Relaxed structures from a DFT study of Ni on Y's site in Y3Al5O12 (Ia-3d)

They can include metastable forms and reference structures, such as a clean host or a free molecule. Learned potentials proposed many of the starting structures, and made any amorphous part.

A periodic cell (Al20NiO48Y11, charge -1, net moment 2 μB), relaxed in HSE06:
80
Lattice="6.0052 6.0052 -6.0052 6.0052 6.0052 6.0052 6.0052 -6.0052 -6.0052" pbc="T T T"
O 11.639 0.666 -10.292
Al 10.617 0.012 -9.038
Al 14.998 2.991 -9.002
O 13.211 2.412 -8.598
O 9.411 1.194 -8.423
Al 11.991 3.018 -7.492
O 8.418 3.33 -7.237
O 7.796 -0.378 -6.619
O 6.617 -4.202 -6.415
O 11.394 1.803 -6.36
O 12.611 4.22 -6.357
Al 9.006 -1.519 -6.016
Y 9.012 1.487 -6.011
Al 9.008 4.491 -6.035
Y 15.033 4.513 -5.997
Al 6.034 5.998 -5.989
O 6.594 1.771 -5.686
O 7.795 5.628 -5.576
O 10.236 -0.386 -5.445
O 13.806 6.361 -5.387
O 8.395 -2.644 -4.795
O 14.416 2.664 -4.783
O 9.611 3.368 -4.81
Y 6.009 -3.07 -4.507
Al 5.995 2.967 -4.526
Y 11.994 3.016 -4.5
O 6.373 -0.596 -4.22
O 12.37 0.611 -4.215
O 11.606 5.408 -4.208
O 8.681 1.171 -3.636
O 15.428 4.802 -3.587
O 9.277 7.199 -3.554
O 4.772 2.38 -3.385
O 7.212 3.404 -3.392
O 13.222 8.393 -3.378
Y 4.506 -0.003 -3.003
Al 7.514 -0.002 -3.015
Y 10.509 -0.01 -3.01
Al 3.015 3.009 -2.997
Al 8.967 3.023 -3.02
Al 10.427 5.978 -2.997
Y 13.522 6.001 -3.005
Al 15.022 8.994 -3.014
O 4.794 -2.4 -2.645
O 10.786 2.434 -2.645
O 13.225 3.625 -2.647
Ni 7.615 6.338 -2.582
O 8.641 -1.224 -2.401
O 2.629 1.21 -2.409
O 9.273 4.801 -2.365
O 6.384 0.592 -1.794
O 5.789 5.458 -1.83
O 11.615 6.576 -1.808
Y 6.041 3.034 -1.546
Al 12.008 3.019 -1.514
Y 12.008 9.005 -1.517
O 8.403 2.615 -1.205
O 3.615 3.362 -1.218
O 9.625 8.652 -1.2
O 4.234 -0.38 -0.62
O 10.217 0.361 -0.626
O 7.811 6.432 -0.547
O 11.4 4.208 -0.362
Al 5.998 0.005 -0.001
Y 2.969 1.462 0.02
Al 9.015 1.493 0.002
Y 8.999 4.505 -0.034
Al 6.017 6.016 -0.015
Al 12.005 5.99 -0.011
Al 9.043 7.534 0.034
O 5.401 1.785 0.356
O 6.62 4.218 0.361
O 11.399 10.203 0.358
O 10.225 6.366 0.61
O 9.599 2.648 1.202
Al 6.008 2.994 1.483
O 8.639 4.79 2.404
O 4.783 3.578 2.616
Al 7.501 6 3.004
O 6.341 5.373 4.179

A periodic cell (Al20NiO48Y11, charge -2, net moment 1 μB), relaxed in HSE06:
80
Lattice="6.0052 6.0052 -6.0052 6.0052 6.0052 6.0052 6.0052 -6.0052 -6.0052" pbc="T T T"
O 11.592 0.631 -10.264
Al 9.004 -2.994 -9.001
Al 10.583 -0.015 -8.98
O 13.247 2.502 -8.621
O 9.395 1.212 -8.422
Al 12.014 3.011 -7.498
O 8.412 3.349 -7.221
O 7.812 -0.355 -6.624
O 6.596 -4.214 -6.41
O 11.395 1.804 -6.369
O 12.606 4.22 -6.35
Al 9.026 -1.49 -6.017
Y 9.021 1.496 -6.005
Al 9.004 4.497 -6.012
Y 15.018 4.512 -5.993
Al 18.007 5.999 -6.009
O 6.605 1.782 -5.669
O 7.771 5.619 -5.502
O 10.22 -0.361 -5.374
O 13.803 6.372 -5.388
O 8.417 -2.595 -4.792
O 14.414 2.67 -4.782
O 9.623 3.369 -4.804
Y 6.035 -3.036 -4.505
Al 6.003 2.979 -4.51
Y 11.997 3.004 -4.495
O 6.382 -0.585 -4.214
O 12.35 0.623 -4.188
O 11.623 5.422 -4.213
Ni 7.506 6.657 -3.653
O 8.668 1.188 -3.624
O 15.391 4.804 -3.592
O 9.426 7.263 -3.632
O 4.769 2.397 -3.376
O 7.223 3.425 -3.382
O 13.22 8.392 -3.367
Al 3.015 -3.003 -3.015
Y 4.501 0.007 -3.008
Al 7.518 0.005 -3
Y 10.509 0.01 -3.011
Al 8.983 3.035 -2.997
Al 10.436 5.979 -2.986
Y 13.511 6.011 -3.006
Al 9.016 9.013 -2.995
O 4.8 -2.398 -2.637
O 10.799 2.373 -2.639
O 13.206 3.624 -2.645
O 8.659 -1.198 -2.377
O 2.624 1.214 -2.415
O 9.469 4.702 -2.328
O 6.369 0.573 -1.791
O 11.632 6.596 -1.799
O 5.544 5.333 -1.697
Al 11.992 3.017 -1.51
Y 6.027 3.092 -1.536
Y 12.006 8.998 -1.507
O 8.388 2.61 -1.2
O 3.566 3.347 -1.209
O 9.623 8.648 -1.194
O 4.209 -0.365 -0.603
O 10.211 0.367 -0.6
O 7.791 6.388 -0.42
O 11.447 4.214 -0.342
Y 8.986 4.542 -0.086
Al 5.992 0.014 0.003
Y 2.973 1.502 0.034
Al 9.008 1.51 0.016
Al 6.031 6.002 -0.03
Al 12.014 6 -0.006
Al 9.01 7.515 0.026
O 5.411 1.801 0.339
O 6.625 4.205 0.394
O 11.395 10.203 0.362
O 10.245 6.382 0.608
O 9.602 2.665 1.204
Al 6.005 2.988 1.494
O 8.643 4.795 2.432
O 4.802 3.604 2.637
Al 7.496 6.005 3
O 6.354 5.381 4.202

A periodic cell (Al20NiO48Y11, charge +5), relaxed in HSE06 with forces of up to 0.14 eV/Å left:
80
Lattice="6.0052 6.0052 -6.0052 6.0052 6.0052 6.0052 6.0052 -6.0052 -6.0052" pbc="T T T"
O 11.903 0.671 -10.128
Al 10.559 0.035 -9.069
Al 9.013 -2.973 -8.983
O 13.16 2.364 -8.493
O 9.397 1.192 -8.427
Al 11.886 3.018 -7.433
O 8.443 3.334 -7.193
O 7.748 -0.411 -6.622
O 11.421 1.736 -6.354
O 6.663 -4.283 -6.327
O 12.553 4.205 -6.328
Y 8.989 1.409 -6.064
Al 8.972 -1.53 -5.994
Al 11.974 -0.012 -5.999
Al 9.218 4.313 -5.97
Y 14.923 4.534 -6.023
Al 11.976 5.993 -5.969
O 6.546 1.769 -5.699
O 10.226 -0.413 -5.443
O 13.746 6.404 -5.413
O 8.029 5.254 -4.917
O 8.382 -2.663 -4.76
O 14.484 2.627 -4.821
Al 5.549 2.799 -4.772
O 9.714 3.143 -4.776
Y 6.007 -2.943 -4.509
Y 12.105 2.91 -4.488
O 12.434 0.537 -4.26
O 6.323 -0.619 -4.229
O 11.545 5.426 -4.22
O 8.611 1.158 -3.595
O 15.435 4.803 -3.612
O 7.889 4.897 -3.555
O 9.017 7.181 -3.433
O 13.222 8.4 -3.373
O 4.867 2.426 -3.281
Y 10.519 -0.106 -3.055
Al 10.409 6.093 -3.074
Al 9.022 -2.956 -2.977
Y 4.483 -0.047 -2.971
Al 7.453 -0.037 -3.001
Al 9.268 2.714 -3.001
Y 13.48 5.986 -3.011
Al 15.013 8.97 -3.005
O 9.139 4.663 -2.884
Ni 7.288 6.578 -2.686
O 4.778 -2.394 -2.641
O 10.925 2.279 -2.599
O 13.254 3.604 -2.633
O 8.593 -1.241 -2.398
O 2.655 1.228 -2.386
O 5.862 5.597 -1.904
O 6.343 0.596 -1.764
O 11.519 6.555 -1.815
Y 12.088 9.052 -1.556
Al 12.088 2.968 -1.471
Y 6 2.874 -1.425
O 8.415 2.694 -1.329
O 3.638 3.362 -1.19
O 9.685 8.716 -1.218
O 7.921 6.394 -0.91
O 4.148 -0.366 -0.58
O 10.174 0.383 -0.58
O 11.333 4.175 -0.41
Al 9.045 7.54 -0.097
Al 11.869 0.043 -0.037
Y 2.975 1.519 -0.034
Al 8.949 1.524 -0.031
Al 11.964 5.963 -0.047
Y 8.962 4.498 0.134
O 6.614 4.214 0.308
O 5.333 1.795 0.401
O 11.418 10.285 0.393
O 10.178 6.396 0.625
O 9.6 2.618 1.192
Al 6.018 3.011 1.495
O 8.628 4.768 2.401
O 4.791 3.589 2.62
Al 7.531 6.011 3.023
O 6.406 5.423 4.274

A periodic cell (Al20NiO48Y11, charge +5, net moment 4 μB), relaxed in HSE06 with forces of up to 0.11 eV/Å left:
80
Lattice="6.0052 6.0052 -6.0052 6.0052 6.0052 6.0052 6.0052 -6.0052 -6.0052" pbc="T T T"
O 11.957 0.659 -10.203
O 9.703 -1.231 -9.701
Al 10.768 0.094 -9.051
Al 9.038 2.973 -9.034
O 9.444 1.088 -8.455
O 13.191 2.29 -8.495
Al 11.911 2.986 -7.444
O 8.494 3.265 -7.225
O 7.785 -0.364 -6.625
O 6.614 -4.191 -6.417
O 12.564 4.208 -6.353
O 11.341 1.768 -6.314
Al 9.139 4.457 -6.133
Y 14.918 4.519 -6.109
Al 8.994 -1.519 -6.004
Al 11.97 -0.008 -5.954
Y 8.984 1.444 -6.01
O 7.709 5.496 -5.764
O 6.53 1.777 -5.732
O 10.212 -0.386 -5.414
O 13.731 6.326 -5.318
O 8.407 -2.681 -4.784
O 14.467 2.678 -4.796
O 9.733 3.576 -4.718
Al 5.872 2.899 -4.569
Y 6.032 -2.98 -4.536
Y 12.116 2.921 -4.496
O 6.377 -0.596 -4.244
O 12.402 0.567 -4.208
O 11.304 5.255 -4.236
O 8.631 1.289 -3.646
O 7.307 3.263 -3.524
O 9.063 7.151 -3.419
O 13.233 8.388 -3.356
O 4.797 2.343 -3.328
Al 9.046 -2.953 -3.012
Y 4.511 -0.029 -3.033
Al 7.495 0.025 -3.043
Y 10.514 0.014 -2.999
Al 3.036 2.938 -2.994
Y 13.502 6.055 -2.96
Al 9.081 3.026 -2.918
Al 10.283 5.945 -2.924
O 4.815 -2.423 -2.659
O 13.298 3.693 -2.678
O 10.828 2.454 -2.647
Ni 7.566 6.481 -2.483
O 8.625 -1.198 -2.446
O 2.617 1.214 -2.4
O 8.986 4.879 -2.346
O 5.997 5.58 -1.861
O 11.576 6.551 -1.892
O 6.406 0.618 -1.794
Y 6.054 2.913 -1.477
Al 12.056 3.061 -1.522
Y 12.02 9.017 -1.539
O 8.405 2.613 -1.19
O 3.641 3.396 -1.236
O 9.666 8.696 -1.238
O 4.216 -0.322 -0.685
O 7.829 6.53 -0.67
O 10.18 0.361 -0.586
O 11.37 4.226 -0.398
Al 5.972 -0.001 -0.07
Y 2.953 1.524 -0.102
Al 11.922 0.069 0.015
Al 8.962 1.481 0.049
Al 11.98 5.978 -0.028
Al 9.124 7.584 0.002
Y 8.98 4.479 0.057
O 6.605 4.224 0.333
O 5.373 1.758 0.4
O 11.293 10.274 0.499
O 10.201 6.357 0.597
O 9.631 2.603 1.224
Al 6.019 3 1.492
O 8.645 4.763 2.414
O 4.801 3.599 2.621
Al 7.527 5.975 3.018
O 6.394 5.374 4.274

A periodic cell (Al20NiO48Y11, charge +1), relaxed in HSE06 with forces of up to 0.13 eV/Å left:
80
Lattice="6.0052 6.0052 -6.0052 6.0052 6.0052 6.0052 6.0052 -6.0052 -6.0052" pbc="T T T"
O 11.731 0.674 -10.279
Al 10.651 0.047 -9.061
Al 9.024 2.973 -9.014
O 13.193 2.266 -8.529
O 9.435 1.186 -8.418
Al 11.944 2.996 -7.457
O 8.43 3.325 -7.241
O 7.789 -0.399 -6.608
O 6.615 -4.191 -6.435
O 12.595 4.21 -6.359
O 11.367 1.793 -6.321
Al 9.001 -1.54 -6.005
Al 11.98 0.024 -5.985
Y 8.986 1.484 -6.004
Al 9.01 4.489 -6.036
Y 15.039 4.534 -5.983
Al 6.053 5.99 -6.009
Al 11.99 6.002 -6.002
O 6.579 1.764 -5.691
O 7.809 5.643 -5.598
O 10.236 -0.397 -5.465
O 13.795 6.356 -5.383
O 8.407 -2.694 -4.771
O 14.428 2.67 -4.79
O 9.581 3.375 -4.791
Y 6.011 -3.055 -4.535
Al 5.983 2.964 -4.531
Y 11.983 3.034 -4.497
O 6.369 -0.615 -4.225
O 12.398 0.599 -4.241
O 11.556 5.404 -4.191
O 8.686 1.148 -3.635
O 15.478 4.815 -3.58
O 4.766 2.361 -3.39
O 7.191 3.373 -3.383
O 9.149 7.163 -3.363
O 13.229 8.396 -3.388
Al 9.024 -2.966 -2.975
Y 4.515 -0.013 -3
Al 7.503 -0.008 -3.02
Y 10.51 -0.013 -2.997
Al 3.028 3.016 -3.004
Al 8.919 2.968 -3.045
Al 10.42 5.956 -2.954
Y 13.53 6.005 -3
O 4.822 -2.416 -2.66
O 13.231 3.633 -2.66
O 10.754 2.5 -2.65
Ni 7.673 6.433 -2.47
O 8.615 -1.242 -2.406
O 2.631 1.207 -2.406
O 9.048 4.943 -2.35
O 5.984 5.617 -1.884
O 6.389 0.608 -1.793
O 11.602 6.564 -1.8
Y 6.057 2.958 -1.548
Al 12.004 3.034 -1.525
Y 12.038 9.02 -1.518
O 8.415 2.627 -1.207
O 3.639 3.378 -1.229
O 9.653 8.696 -1.201
O 7.839 6.516 -0.661
O 4.235 -0.387 -0.639
O 10.224 0.364 -0.619
O 11.362 4.213 -0.379
Y 2.95 1.454 -0.081
Al 9.008 1.487 -0.003
Y 8.989 4.472 0.028
Al 12.005 5.986 -0.011
Al 9.123 7.588 0.037
O 6.613 4.243 0.331
O 5.377 1.775 0.377
O 11.411 10.213 0.358
O 10.198 6.347 0.612
O 9.616 2.626 1.205
Al 6.014 2.998 1.473
O 8.649 4.78 2.392
O 4.781 3.564 2.611
Al 7.511 5.992 3
O 6.342 5.376 4.164

A periodic cell (Al20NiO48Y11, charge +1), relaxed in HSE06 with forces of up to 0.16 eV/Å left:
80
Lattice="6.0052 6.0052 -6.0052 6.0052 6.0052 6.0052 6.0052 -6.0052 -6.0052" pbc="T T T"
O 11.514 0.676 -10.344
Al 9.03 2.984 -9.004
Al 10.573 -0.014 -8.944
O 13.2 2.229 -8.604
O 9.409 1.191 -8.387
Al 11.985 2.969 -7.484
O 8.419 3.348 -7.234
O 7.791 -0.386 -6.606
O 6.588 -4.193 -6.402
O 12.609 4.199 -6.38
O 11.381 1.789 -6.34
Al 9.011 -1.519 -6.009
Al 12.034 0.028 -6.008
Y 8.994 1.499 -5.999
Al 8.979 4.503 -6.009
Y 15.025 4.508 -5.99
O 6.589 1.77 -5.688
O 10.25 -0.385 -5.47
O 7.759 5.663 -5.534
O 13.8 6.355 -5.395
O 8.408 -2.665 -4.779
O 14.422 2.68 -4.766
O 9.582 3.385 -4.784
Y 6.038 -2.935 -4.54
Al 5.983 2.968 -4.53
Y 11.993 3.023 -4.501
O 6.38 -0.619 -4.222
O 12.369 0.612 -4.217
O 11.592 5.392 -4.206
O 8.686 1.147 -3.629
O 15.433 4.809 -3.564
O 9.241 7.179 -3.455
O 4.763 2.374 -3.386
O 7.2 3.376 -3.39
O 13.238 8.396 -3.389
Al 9.027 -2.977 -2.984
Y 4.511 0.005 -2.994
Al 7.506 -0.006 -3.007
Y 10.507 -0.029 -3.049
Al 3.013 3.012 -2.994
Al 8.928 2.976 -3.039
Al 10.463 5.962 -2.981
Y 13.513 5.998 -3.007
O 4.837 -2.413 -2.659
O 10.749 2.488 -2.648
O 13.222 3.625 -2.643
Ni 7.813 6.41 -2.494
O 8.616 -1.247 -2.4
O 2.624 1.205 -2.396
O 9.119 4.945 -2.358
O 5.953 5.571 -1.93
O 6.381 0.605 -1.792
O 11.618 6.583 -1.808
Y 6.051 2.995 -1.556
Al 11.993 3.025 -1.523
Y 12.027 8.995 -1.52
O 8.42 2.641 -1.199
O 3.629 3.379 -1.222
O 9.621 8.651 -1.199
O 4.209 -0.379 -0.611
O 10.232 0.362 -0.602
O 7.83 6.463 -0.518
O 11.37 4.23 -0.389
Y 2.957 1.473 -0.057
Al 5.986 -0.007 -0.007
Al 9.009 1.493 -0.001
Y 8.982 4.504 0.031
Al 12.007 6.006 -0.014
Al 9.078 7.555 0.073
O 6.611 4.226 0.335
O 11.41 10.212 0.344
O 5.381 1.772 0.373
O 10.235 6.362 0.626
O 9.649 2.602 1.22
Al 6.017 2.993 1.473
O 8.655 4.781 2.389
O 4.784 3.56 2.613
Al 7.512 5.996 2.981
O 6.346 5.37 4.149
Al 6.046 5.964 5.902

A periodic cell (Al20NiO48Y11, charge +1, net moment 4 μB), relaxed in HSE06 with forces of up to 0.10 eV/Å left:
80
Lattice="6.0052 6.0052 -6.0052 6.0052 6.0052 6.0052 6.0052 -6.0052 -6.0052" pbc="T T T"
O 11.856 0.654 -10.103
Al 10.604 -0.007 -9.017
Al 9.024 2.988 -9.019
O 13.231 2.418 -8.578
O 9.424 1.186 -8.421
Al 11.975 3.021 -7.481
O 8.427 3.335 -7.232
O 7.788 -0.376 -6.624
O 6.618 -4.211 -6.368
O 11.398 1.775 -6.383
O 12.61 4.218 -6.356
Al 9.001 -1.514 -6.012
Y 9.013 1.493 -6.043
Al 9.036 4.478 -6.02
Y 15.022 4.525 -5.983
Al 6.071 5.989 -5.982
Al 11.992 6 -5.99
O 6.565 1.759 -5.71
O 7.807 5.596 -5.522
O 10.228 -0.371 -5.438
O 13.794 6.371 -5.392
O 8.397 -2.638 -4.784
O 14.425 2.651 -4.796
O 9.658 3.35 -4.801
Al 5.903 2.912 -4.583
Y 6.019 -2.989 -4.508
Y 12.028 3.001 -4.51
O 6.354 -0.593 -4.225
O 12.385 0.597 -4.236
O 11.586 5.408 -4.206
O 8.588 1.255 -3.616
O 15.435 4.804 -3.603
O 7.288 3.271 -3.482
O 9.178 7.178 -3.516
O 4.785 2.382 -3.358
O 13.23 8.395 -3.374
Al 9.01 -2.973 -2.996
Y 4.484 -0.017 -2.995
Al 7.477 0.004 -3.003
Y 10.521 0.001 -2.996
Al 3.008 3.008 -2.996
Al 9.098 3.024 -2.988
Al 10.403 5.976 -3.004
Y 13.505 6.003 -3.009
Ni 7.482 6.427 -2.712
O 4.803 -2.389 -2.644
O 10.817 2.397 -2.633
O 13.232 3.616 -2.648
O 8.648 -1.179 -2.415
O 2.625 1.212 -2.397
O 9.207 4.807 -2.407
O 5.844 5.389 -1.879
O 6.362 0.61 -1.782
O 11.586 6.581 -1.825
Y 6.01 2.955 -1.481
Al 12.035 3.004 -1.5
Y 12.019 9.019 -1.533
O 8.422 2.621 -1.213
O 3.627 3.369 -1.215
O 9.633 8.69 -1.213
O 7.78 6.461 -0.688
O 4.226 -0.37 -0.618
O 10.259 0.369 -0.532
O 11.387 4.208 -0.384
Y 2.957 1.467 0.004
Al 9.015 1.5 0.018
Y 8.982 4.503 -0.023
Al 6.012 6.008 -0.011
Al 11.983 5.989 -0.039
Al 9.026 7.545 -0.02
O 5.382 1.79 0.379
O 6.618 4.218 0.352
O 11.416 10.225 0.386
O 10.186 6.367 0.586
O 9.631 2.639 1.212
Al 6.015 3.001 1.495
O 8.636 4.784 2.394
O 4.784 3.587 2.616
Al 7.507 5.999 2.996
O 6.338 5.393 4.181

A periodic cell (Al20NiO48Y11, charge +3), relaxed in HSE06 with forces of up to 0.20 eV/Å left:
80
Lattice="6.0052 6.0052 -6.0052 6.0052 6.0052 6.0052 6.0052 -6.0052 -6.0052" pbc="T T T"
O 11.944 0.607 -10.101
Al 10.575 0.034 -9.077
Al 9.017 -2.974 -8.972
Al 14.995 2.994 -8.989
O 9.402 1.192 -8.456
O 13.137 2.335 -8.521
Al 11.895 3.023 -7.449
O 8.435 3.3 -7.244
O 7.778 -0.404 -6.617
O 6.612 -4.21 -6.374
O 12.607 4.2 -6.351
O 11.348 1.804 -6.315
Al 8.993 -1.543 -5.996
Al 11.979 0.025 -5.987
Y 8.99 1.466 -6.03
Al 9.008 4.453 -6.023
Y 14.99 4.528 -6.034
Al 11.987 5.98 -5.997
O 6.584 1.748 -5.706
O 7.79 5.599 -5.668
O 10.222 -0.397 -5.423
O 13.78 6.366 -5.405
O 8.383 -2.689 -4.768
O 14.49 2.648 -4.799
Al 5.564 2.754 -4.783
O 9.521 3.334 -4.732
Y 6.023 -2.998 -4.518
Y 12.067 2.99 -4.506
O 12.431 0.597 -4.277
O 6.343 -0.621 -4.232
O 11.556 5.406 -4.213
O 8.609 1.2 -3.603
O 15.451 4.798 -3.615
O 9.016 7.088 -3.416
O 13.228 8.396 -3.41
O 4.887 2.415 -3.282
Y 10.518 -0.091 -3.059
Y 4.497 -0.066 -2.953
Al 7.477 -0.027 -3.014
Al 9.209 2.805 -2.981
Al 10.409 6.032 -3.034
Y 13.504 5.996 -3.021
Al 15.02 8.973 -3.022
O 7.906 4.737 -2.818
O 4.785 -2.396 -2.664
O 10.888 2.324 -2.645
O 13.246 3.622 -2.649
Ni 7.314 6.476 -2.605
O 8.617 -1.24 -2.423
O 2.653 1.215 -2.413
O 9.29 4.677 -2.39
O 6.374 0.601 -1.784
O 5.801 5.626 -1.845
O 11.571 6.577 -1.831
Y 12.075 9.037 -1.585
Al 12.053 3.002 -1.5
Y 6.044 2.914 -1.444
O 8.413 2.598 -1.277
O 3.647 3.372 -1.211
O 9.641 8.678 -1.23
O 7.825 6.428 -0.772
O 4.237 -0.418 -0.615
O 10.256 0.353 -0.54
O 11.342 4.206 -0.412
Al 9.02 7.544 -0.06
Al 0.069 -0.031 -0.045
Y 2.93 1.431 -0.032
Al 9.008 1.477 -0.009
Al 11.99 5.959 -0.049
Y 8.98 4.48 0.065
O 6.607 4.223 0.321
O 11.381 10.201 0.341
O 5.372 1.779 0.362
O 10.204 6.427 0.61
O 9.628 2.615 1.188
Al 6.007 2.994 1.47
O 8.642 4.776 2.371
O 4.766 3.525 2.599
Al 7.522 6.004 2.982
O 6.325 5.37 4.123

A periodic cell (Al20NiO48Y11, charge +3, net moment 4 μB), relaxed in HSE06 with forces of up to 0.19 eV/Å left:
80
Lattice="6.0052 6.0052 -6.0052 6.0052 6.0052 6.0052 6.0052 -6.0052 -6.0052" pbc="T T T"
O 11.816 0.573 -10.171
Al 8.998 -2.975 -8.968
Al 10.562 -0.022 -9.042
Al 9.029 2.959 -9.027
Al 14.991 2.991 -9.009
O 13.185 2.378 -8.583
O 9.409 1.182 -8.437
Al 11.953 3.008 -7.48
O 8.447 3.306 -7.238
O 7.777 -0.385 -6.617
O 11.39 1.773 -6.356
O 12.593 4.204 -6.358
O 6.613 -4.228 -6.347
Y 14.946 4.519 -6.051
Al 8.989 -1.513 -5.992
Al 11.992 -0.01 -5.997
Y 9.008 1.448 -6.039
Al 9.117 4.393 -6.043
Al 12 6.003 -5.997
O 6.581 1.769 -5.695
O 7.707 5.479 -5.682
O 10.221 -0.391 -5.397
O 13.771 6.383 -5.411
O 8.385 -2.657 -4.783
O 14.47 2.643 -4.795
Al 5.489 2.729 -4.798
O 9.608 3.319 -4.751
Y 6.016 -3.002 -4.5
Y 12.064 2.972 -4.505
O 6.346 -0.605 -4.229
O 12.404 0.575 -4.233
O 11.6 5.41 -4.229
O 8.612 1.224 -3.597
O 15.408 4.78 -3.61
O 9.149 7.125 -3.581
O 13.237 8.39 -3.389
O 4.863 2.42 -3.268
Al 10.461 6.071 -3.071
Y 10.517 -0.067 -3.035
Y 4.504 -0.049 -2.956
Al 7.48 -0.012 -3.01
Al 9.204 2.838 -2.973
O 8.038 4.673 -3.002
Y 13.514 5.993 -3.018
O 4.787 -2.395 -2.645
O 10.88 2.319 -2.627
O 13.233 3.607 -2.633
Ni 7.328 6.406 -2.637
O 8.627 -1.223 -2.426
O 2.656 1.221 -2.395
O 9.372 4.696 -2.426
O 6.37 0.603 -1.779
O 5.729 5.439 -1.817
O 11.588 6.585 -1.825
Y 12.069 9.019 -1.576
Al 12.045 2.992 -1.483
Y 6.029 2.983 -1.445
O 8.397 2.645 -1.272
O 3.62 3.372 -1.192
O 9.616 8.642 -1.243
O 7.798 6.4 -0.698
O 4.203 -0.371 -0.587
O 10.195 0.369 -0.594
O 11.348 4.208 -0.396
Al 11.906 0.019 0.009
Y 2.977 1.512 -0.021
Al 8.976 1.505 -0.016
Al 11.992 5.966 -0.043
Al 8.987 7.528 -0.05
Y 8.979 4.503 0.081
O 11.31 10.194 0.335
O 5.373 1.805 0.361
O 6.626 4.213 0.361
O 10.22 6.457 0.626
O 9.614 2.625 1.19
Al 6.015 2.996 1.494
O 8.647 4.781 2.389
O 4.789 3.572 2.623
Al 7.533 6.014 2.999
O 6.407 5.398 4.242

A periodic cell (Al20NiO48Y11, net moment 1 μB), relaxed in HSE06 with forces of up to 0.10 eV/Å left:
80
Lattice="6.0052 6.0052 -6.0052 6.0052 6.0052 6.0052 6.0052 -6.0052 -6.0052" pbc="T T T"
O 11.61 0.692 -10.344
Al 10.655 0.033 -9.054
Al 9.023 2.977 -9.016
Al 15.009 3.018 -8.986
O 13.211 2.263 -8.576
O 9.432 1.189 -8.415
Al 11.981 2.983 -7.484
O 8.425 3.327 -7.243
O 7.795 -0.391 -6.606
O 6.611 -4.194 -6.45
O 12.609 4.205 -6.376
O 11.383 1.795 -6.339
Al 9.007 -1.531 -6.003
Al 12.031 0.023 -6.007
Y 9.008 1.482 -6.014
Al 9 4.491 -6.037
Y 15.039 4.52 -5.989
Al 6.028 5.998 -6.007
O 6.592 1.767 -5.69
O 7.793 5.642 -5.586
O 10.248 -0.397 -5.461
O 13.802 6.36 -5.392
O 8.405 -2.684 -4.781
O 14.422 2.681 -4.77
O 9.585 3.375 -4.801
Y 5.993 -3.084 -4.538
Al 5.981 2.962 -4.533
Y 11.995 3.025 -4.502
O 6.375 -0.613 -4.221
O 12.368 0.617 -4.202
O 11.589 5.4 -4.205
O 8.686 1.154 -3.633
O 15.46 4.812 -3.574
O 4.768 2.372 -3.383
O 7.197 3.379 -3.396
O 9.216 7.163 -3.446
O 13.225 8.388 -3.38
Y 4.515 -0.007 -3.004
Al 7.506 -0.008 -3.017
Y 10.51 -0.023 -3.014
Al 3.025 3.025 -2.999
Al 8.93 2.99 -3.042
Al 10.453 5.957 -2.977
Y 13.548 6.001 -3.002
O 4.824 -2.42 -2.659
O 10.753 2.514 -2.653
O 13.231 3.639 -2.651
Ni 7.745 6.396 -2.519
O 8.614 -1.249 -2.409
O 2.632 1.212 -2.405
O 9.111 4.924 -2.378
O 5.934 5.55 -1.884
O 6.389 0.603 -1.792
O 11.617 6.563 -1.804
Y 6.051 3.013 -1.551
Al 12.001 3.042 -1.527
Y 12.025 9.006 -1.513
O 8.412 2.643 -1.21
O 3.631 3.376 -1.222
O 9.622 8.656 -1.196
O 10.204 0.363 -0.667
O 4.231 -0.386 -0.631
O 7.826 6.462 -0.514
O 11.368 4.215 -0.374
Y 2.947 1.459 -0.063
Al 5.992 -0.002 -0.007
Al 9.012 1.495 -0.012
Y 8.979 4.507 0.026
Al 12.008 5.987 -0.002
Al 9.072 7.555 0.066
O 5.377 1.772 0.371
O 6.611 4.221 0.357
O 11.396 10.205 0.353
O 10.231 6.364 0.626
O 9.59 2.643 1.201
Al 6.008 2.985 1.48
O 8.645 4.788 2.404
O 4.772 3.549 2.617
Al 7.504 5.999 3.009
O 6.34 5.362 4.172
